HSE06@PBE predicts that MgZn₃S₂Se₂ [P3m1] has a calculated smallest direct gap of 2.608 eV.
PBE0@PBE predicts that MgZnHgTe₃ [Imm2] (-2% equibiaxial strain in (001)) has a calculated smallest direct gap of 2.139 eV.
In the lab, AlP (zincblende, F-43m) at ambient pressure shows a smallest direct gap of 3.62 eV (300 K, excitonic gap, photoluminescence). r²SCAN+D3(BJ) gives zinc-blende AlP (under 3 GPa pressure) a calculated smallest direct gap of 4.100 eV.
r²SCAN predicts that SnSiO₄ [C2/m] (-2% equibiaxial strain in (100)) has a calculated smallest direct gap of 3.315 eV.
GW (G0W0 from PBE) predicts that CuAu-ordered AlGaAs₂ [P4̄m2] has a calculated smallest direct gap of 1.402 eV.
HSE gives Al₃B₅N₈ [Amm2] (under 2 GPa pressure) a calculated smallest direct gap of 4.106 eV.
r²SCAN+D3(BJ) predicts that a nanosheet of Sb₂Se₃ has a calculated smallest direct gap of 1.006 eV.
Experiment gives unstrained WSe2 (2H, P63/mmc) a smallest direct gap of 1.78 eV (single crystal, 117 K, A exciton series limit, n = 2 to 5, thickness above 200 nm, exciton absorption series). r²SCAN+D3(BJ)-ATM predicts that 2H-WSe2 [P63/mmc] (-3.6% biaxial strain in the (0001) plane) has a calculated smallest direct gap of 1.964 eV.
rev-vdW-DF2 predicts that Ge₄SSe₂Te [Pm] ([100] axis strained uniaxially by +0.75%) has a calculated smallest direct gap of 0.693 eV.
In the lab, MgZnO2 (alloy, P63mc) shows a band gap of 4.5 eV (film). HSE06@PBE predicts that MgZnO₂ [P4̄m2] (+0.75% equibiaxial strain in (001)) has a calculated smallest direct gap of 3.594 eV.
HSE06@PBE gives Cs₃LuI₃Br₃ [R3m] (under 1 GPa pressure) a calculated smallest direct gap of 4.770 eV.
HSE06@PBE predicts that InAl₃O₆ [R3] has a calculated smallest direct gap of 5.265 eV.
When GaN (F-43m) is measured, the band gap is 3.24 eV (zincblende, 300 K, direct). HSE gives zinc-blende GaN [F-43m] a calculated smallest direct gap of 2.849 eV.
HSE06@PBE gives In2GaP3 [P3m1] (+0.75% uniaxial strain along [0001]) a calculated smallest direct gap of 1.297 eV.
HSE06@PBE gives NaLuS₂ [R3̄m] ([11̄00] axis strained uniaxially by +1.5%) a calculated smallest direct gap of 4.384 eV.
PBEsol0 predicts that Mg₂STe [P3m1] (+1.2% equibiaxial strain in (112̄0)) has a calculated smallest direct gap of 2.769 eV.
HSE gives Cs₂GeCl₃I₃ [R3m] ([0001] axis strained uniaxially by +0.75%) a calculated smallest direct gap of 1.092 eV.
r²SCAN predicts that In5ScN6 [P31m] has a calculated smallest direct gap of 0.987 eV.
When unstrained CuGaTe2 (chalcopyrite, I-42d) is measured, the band gap is 1.23 eV. PBE+D3 gives chalcopyrite CuGaTe₂ ([001] axis strained uniaxially by -1.5%) (remark: doubtful: the gap is so narrow that the bands may be crossed or inverted) a calculated smallest direct gap of 0.114 eV.
GGA-PBEsol predicts that NaLiS₂ [P6₃/mmc] has a calculated smallest direct gap of 0.820 eV.
HSE06@PBE gives SnGeSb4Te8 [Cm] (-1.5% biaxial strain in the (100) plane) (remark: doubtful: the gap is so narrow that the bands may be crossed or inverted) a calculated smallest direct gap of 0.135 eV.
PBE0 gives Ge₇Si [P3m1] a calculated smallest direct gap of 1.324 eV.
Measurements on GaAl2N3 (alloy, P63mc) find a band gap of 4.87 eV (film, optical transmittance and reflectance). GGA-PBE gives GaAl₂N₃ [Cm] (+1.2% equibiaxial strain in (001)) a calculated smallest direct gap of 3.042 eV.
r²SCANh predicts that AgCuCl2 [R-3m] (remark: doubtful: the step to a band edge, which was taken from another method's bands, may not hold here) has a calculated smallest direct gap of 1.547 eV.
As measured, In0.5Ga0.5N (alloy, wurtzite, P63mc) has a band gap of 1.75 eV (film, 295 K, optical absorption). PBEsol+D3(BJ) gives GaInN₂ [R3̄m] (-1.2% equibiaxial strain in (0001)) a calculated smallest direct gap of 0.715 eV.
GGA-PBE gives TaNb₃N₄ [Pmm2] a calculated smallest direct gap of 0.651 eV.
GGA-PBE gives Ge₂SiN₄ [I4̄2d] (+1% equibiaxial strain in (001)) a calculated smallest direct gap of 2.098 eV.
When NaCl (Fm-3m) is measured, the band gap is 8.8 eV (single crystal, approximate, from Wannier-Mott exciton series limit). r²SCAN+D3(BJ)-ATM gives NaCl a calculated smallest direct gap of 6.064 eV.
Experiment gives HfO2 (phase not stated) a smallest direct gap of 5.9 eV. LDA gives HfO₂ [P4₂/nmc] a calculated smallest direct gap of 4.576 eV.
HSE06@PBE predicts that Mg₄SeTe₃ [P3m1] (+0.75% equibiaxial strain in (0001)) has a calculated smallest direct gap of 2.714 eV.
r²SCAN predicts that GeBi₃SbTe₇ [P3m1] (+1.5% equibiaxial strain in (0001)) has a calculated smallest direct gap of 0.438 eV.
GGA-PBEsol predicts that beta-Li₂SO₄ ([010] axis strained uniaxially by -2.25%) has a calculated smallest direct gap of 6.204 eV.